Calculations on a (0001) slab of IrRu (approximately 9 Å in thickness, {0001}-oriented with respect to the parent hexagonal axes) with DFT (r2SCAN) yield a D(E) averaged from about 0.2 eV below to about 0.2 eV above E_F of 0.849 states/eV per atom.
With DFT-PBE, we obtain for trigonal CaSb2Zn2 (10-11) (space group P-3m1, No. 164) (6.9 Å thick) a VBM depth below vacuum of 4.26 eV.
Calculations on orthorhombic ordered In0.25Al0.75Sb (space group Pmm2, No. 25) with DFT-PBE yield a computed E_g of 0.72 eV.
With PBE+D3, we obtain for the (010) surface of InGa2PSb2 (space group Imm2) (4.3 Å film) a VBM depth below vacuum of 4.35 eV.
Calculations on trigonal ordered Mg0.5Zn0.5Te (space group P3m1, No. 156) with DFT-PBEsol yield an average volume per atom of 30.6 Å3/atom.
With DFT (r2SCAN), we obtain for the (010) surface of GaAl2P3 (space group Imm2) (5.8 Å film) a VBM depth below vacuum of 5.77 eV.
With DFT (LDA), we obtain for monoclinic O2Zr (010) (space group P21/c, No. 14) (10.5 Å thick) a VBM depth below vacuum of 3.75 eV.
Calculations on a Ge substitutional on Si (Ge_Si) in tetragonal HfSiV (space group P4/nmm, No. 129) (1 in every 8 substituted) with DFT (r2SCAN) yield a lattice parameter a of 3.649 Å, a lattice parameter c of 7.156 Å, an avg. dopant–NN distance (9 neighbors) of 2.664 Å and a relative change in volume per atom of 0.432 %.
Calculations on a neutral S monovacancy (V_S) in trigonal Hf3SSe5 (space group P3m1, No. 156) (36 atoms/cell) with DFT-PBE (remark: doubtful: the moment doesn't fit the electron count, so bands are partly filled on this k-mesh) yield a net spin magnetic moment per cell of 1.738 Bohr magnetons and a maximum atom-resolved spin moment of 0.398 Bohr magnetons.
With rev-vdW-DF2, we obtain for a neutral Mo monovacancy (V_Mo) in hexagonal MoS2Te2W (space group P-6m2, No. 187) (24-atom simulation cell, with respect to the elemental phases) (remark: doubtful) an E_f of 2.53 eV.
With PBEsol0, we obtain for an As substitutional on P (As_P) in monoclinic AlNa3P2 (space group C2/c, No. 15) (1 in every 8 substituted) a computed largest energy gap near the Fermi level of 2.749 eV and a computed energy gap between occupied and unoccupied states of 2.749 eV.
With DFT (LDA), we obtain for FeB-type SiZr a D(E) averaged from about 0.2 eV below to about 0.2 eV above E_F of 0.260 states/eV per atom.
Calculations on Cs2TeSe2 (space group Cmc21) with DFT-PBE yield an electron effective mass m* of 0.53 m₀.
With PET-MAD-S 1.6 (machine-learned potential), we obtain for orthorhombic C2Ge2Mg2SSe (space group Fmm2, No. 42) a Hill-averaged shear modulus G_H of 45.46 GPa, a polycrystalline Young's modulus (Hill) of 115.8 GPa, a Γ-point frequency of the computational cell's topmost phonon branch of 704.0 1/cm, a mixing enthalpy with respect to Pmm2 MgGeCS and Pmm2 MgGeCSe of 3.571 meV/atom, a Poisson's ratio (Voigt–Reuss–Hill average) of 0.274 and a polycrystalline longitudinal sound velocity of 6.108 km s⁻¹.
With hybrid DFT (HSE06), we obtain for cubic NiO6PbSrW (space group F-43m, No. 216) a computed E_g of 3.91 eV.
Calculations on the (110) surface of ZrTiN2 (space group P4/mmm) (4.4 Å film) with DFT-PBEsol yield a vacuum work function of 2.56 eV.
With SevenNet-0 (machine-learned potential), we obtain for a neutral C self-interstitial (C_i) in rhombohedral C2HfSi (space group R3m, No. 160) ((0001) biaxial strain ε = +2.25% (indexed on the ordered crystal's axes), 28 atoms per cell, elemental reference states) an E_f of 1.03 eV.
Calculations on a neutral Li interstitial defect (Li_i) in hexagonal ordered Ge1.5Si1.5N4 (space group P-6, No. 174) (28-atom simulation cell, with respect to the elemental phases) with DFT-PBEsol (remark: doubtful: it includes the strain energy of another functional's geometry) yield an E_f of 1.09 eV.
With DFT-PBE, we obtain for monoclinic BiNa3O4 (space group P2/c, No. 13) (remark: doubtful) a ⟨ε_∞⟩ of 4.163 and a static refractive index n(0) averaged over directions of 2.040.
Calculations on fluorite CdF2 (110) (space group Fm-3m, No. 225) (7.5 Å thick) with PET-MAD-S 1.6 (machine-learned potential) yield a surface energy σ of 0.70 J m-2.
With PBE+D3(BJ), we obtain for MoCrS2Se2 (space group P3m1) a lattice parameter a of 3.167 Å and a lattice parameter c of 12.29 Å.
With GLLB-SC, we obtain for hexagonal Ga2Se3 (0001) (space group P6122, No. 178) (16.0 Å thick) a computed minimum direct energy gap of 1.962 eV. Measurements on bulk Ga2Se3 (α, sphalerite, F-43m) find a smallest direct gap of 2.1 eV.
Calculations on a 2D slab of rhombohedral AsClCuSc (space group R3m, No. 160) (1L) with PBE+D3(BJ) yield a D(E) averaged from about 0.2 eV below to about 0.2 eV above E_F of 0.979 states/eV per atom.
With DFT (r2SCAN), we obtain for cuprite-type Ag2O an average volume per atom of 17.9 Å3/atom. Experimentally, it has a volume of 17.98 Å³/atom (diffraction).